Computed values

r2SCAN+U gives FeCrO3 (R3c) a theoretical smallest valence-to-conduction band separation at the same k-point of 2.21 eV. When FeCrO3 (alloy, R-3c) is measured, the band gap is 1.67 eV (diffuse reflectance at room temperature). r2SCAN+U gives MoMn₂O₆ (P3̄1m) a V/N of 10.3 A^3/atom.